## MoNi2Si2 (P4/mbm, #127), neutral silicon vacancy, 30-atom supercell, referenced to the pure elements
r²SCAN+rVV10 results
energy of formation: 2.44 eV

## indium tantalate (Cmmm, #65)
PBEsol results
lattice parameter along the a axis: 6.761 angstrom
b: 6.991 angstrom
c: 3.135 angstrom

## MgHfZn2 (Fm-3m, #225), lithium-for-magnesium substitution, 1-in-8 replacement
SevenNet-0 (machine-learned potential) results
ΔE_sub: 0.24 eV

## Ac2SiBr2, neutral silicon-on-bromine antisite in a sheet, 35-atom supercell, referenced to the pure elements
PBEsol results
energy of formation: 3.06 eV

## Mg3Cu8Zn (Cm), neutral Cu vacancy (site 5 of 6), 36-atom cell, from the pure elements
HSE06 results
remark: doubtful: it includes the strain energy of another functional's geometry
energy of formation: 0.82 eV

## MgBeSe2 (I-42d, #122), (110) surface plane, film 8.0 angstroms in thickness
MS1 results
ionization potential (IP): 6.29 eV

## delafossite PdCoO2 (R-3m)
HSE06 results
calculated band gap Eg: 0.00 eV
observed: band gap = 0 eV (a metal, no gap)

## TaWMo2C4 (P3m1), (11-20) surface, 4.4 Å film
HSE06 results
workfunction: 4.28 eV

## Ba2HgAsBi (Cc, #9)
r2SCAN results
lattice parameter along the a axis: 4.839 angstrom
b: 17.58 angstrom
c: 8.498 angstrom

## Cs2CuAuCl2Br4 (I4/mmm, #139), (100) surface plane, film 14.9 angstroms in thickness
r2SCAN results
E_vac − E_CBM: 5.25 eV

## Sr2IrNi (R3m, #160), rhodium-for-iridium substitution, 1-in-7 replacement
HSEsol results
density of states within about 0.4 eV of the Fermi energy: 0.554 states/eV per atom

## Hf4PtS10 (C2/m), sheet, 2 layers
HSE06+D3(BJ) results
calculated band gap Eg: 2.02 eV